Computed values

Crystal, Space group, System, Method, Remark, Result, expt.
CuSi, Immm, -, MACE-MPA-0 (machine-learned potential), -, volume 14.2 Å³/atom, -
Cd2MgO3SZn, Pm, -0.8% [010] uniaxial strain, HSE, -, longest distance from Mg to its first shell of neighbours 2.070 Å; mean transverse strain 0.269 %, -
BeS, P42/mnm, -, DFT-LDA, -, calculated band gap 2.96 eV, BeS (F-43m): band gap 5.5 eV
AlAsB2P2, I-4m2, -, HSE, -, calculated smallest direct gap 1.485 eV, -
InO6V3, R3, -, MACE-MPA-0 (machine-learned potential), -, elastic constant C44 61.32 GPa; Poisson's ratio (Hill average) 0.359; longitudinal speed of sound in a polycrystal 6.995 km/s; transverse speed of sound in a polycrystal 3.276 km/s; elastic Debye temperature 490.4 K, -
Co4Ga6NiPt, I4/mmm, 15 GPa, GGA-PBEsol, -, calculated band gap 0.00 eV, -
AsLuO8PY, I-4m2, keeping the YLuVAsO8 lattice, TASK, -, calculated band gap 5.87 eV, -
cubic O3SrTi, -, +2.25% shear deformation between [110] and [001], RS-DDH, -, calculated smallest direct gap 3.748 eV, "unstrained O3SrTi (cubic perovskite, Pm-3m): smallest direct gap 3.77 eV (single crystal, 300 K, spectroscopic ellipsometry)"
BaK2S2, I4/mmm, -, GGA-PBEsol, -, lowest optical phonon at the zone centre (negative if imaginary) -41.80 cm⁻¹; mean electronic relative permittivity 4.634; long-wavelength refractive index (mean over directions) 2.153; birefringence (extraordinary less ordinary index) -0.001, -
C2F4InLu3, Cm, -, r²SCAN, -, static dielectric constant 20.3, -
Ni4O8SiSn, F-43m, -, r²SCAN, -, largest spin moment on one atom 1.670 μB, -
K2O4RbRe, I-4, -, SevenNet-0 (machine-learned potential), without LO-TO splitting, highest zone-center phonon 756 cm-1, -
AlAsB3P3, Amm2, 4.5 GPa, GFN1-xTB (tight binding), -, density of states within about 0.2 eV of the Fermi level 0.006 states/eV per atom, -
NaO2Rb5Te, P4/mmm, -, HISS, without LO-TO splitting, highest zone-center phonon 440 cm-1, -
CaO6Sc2Zr, R-3, -, GGA-PBEsol, doubtful, electron effective mass 1.62 m_e, -
Au2AlGaS4, I-4, -, r²SCAN, without LO-TO splitting, highest zone-center phonon 427 cm-1, -
TeZn, P6_422, "(11-20) in-plane biaxial strain of +2.4%, no out-of-plane cell relaxation", HSE, without LO-TO splitting, highest zone-center phonon 177 cm-1, "unstrained TeZn (zinc blende, F-43m): highest zone-centre phonon 177 cm⁻¹ (single crystal, 300 K, off-resonance Raman)"
Al4As3InNP, Cm, -, GFN1-xTB (tight binding), -, volume 20.2 Å³/atom, -
ordered Mg0.5Zn0.5O, P6_3mc, -, rigid-ion Morse (force field), -, volume 11.9 Å³/atom, -
ordered Ga0.75Al0.25N, P-43m, +0.8% [001] uniaxial strain, GFN1-xTB (tight binding), -, volume 12.8 Å³/atom, -
CaIr2Ti2, I4/mmm, -, GGA-PBEsol, without LO-TO splitting, highest zone-center phonon 300 cm-1, -
AgAsCa2, Fm-3m, -, MS2, -, formation energy -0.68 eV/atom, -
GeHfO8Si2, Cmm2, 1.5 GPa, r²SCAN, without LO-TO splitting, highest zone-center phonon 916 cm-1, -
ordered Zn0.5Mg0.5, R-3m, -, r2SCAN+D3(BJ)-ATM, -, density of states within about 0.2 eV of the Fermi level 0.392 states/eV per atom, -
K2NiF4-type Ba2O4Sn, -, -1% [001] uniaxial strain, GW (G₀W₀@HSE06), -, calculated smallest direct gap 5.541 eV, -
Mo2Nb, Cmmm, keeping the WMo2 lattice, r²SCAN, -, mean distance to the nearest neighbour 2.716 Å; mean distance from the Nb site to its 8 nearest neighbours 2.741 Å, -
BiPZn, I2_12_12_1, -, GGA-PBEsol, -, density of states within about 0.2 eV of the Fermi level 0.034 states/eV per atom, -
Al3GaLa, I4mm, -, r2SCAN+SOC, -, formation energy -0.47 eV/atom, -
Cu6Ge2S, P-62m, keeping the Pd6Ge2S lattice, HSE, -, density of states within about 0.2 eV of the Fermi level 0.273 states/eV per atom, -
LiYPtSn, F-43m, -, vdW-DF-cx, -, calculated band gap 0.70 eV, -
Mg3Pd6TiZr2, Immm, -, HSE, -, volume 16.7 Å³/atom, -
BiNa2O6Ta, R3, "(0001) in-plane biaxial strain of +1.6%, no out-of-plane cell relaxation", r²SCAN, without LO-TO splitting, highest zone-center phonon 801 cm-1, -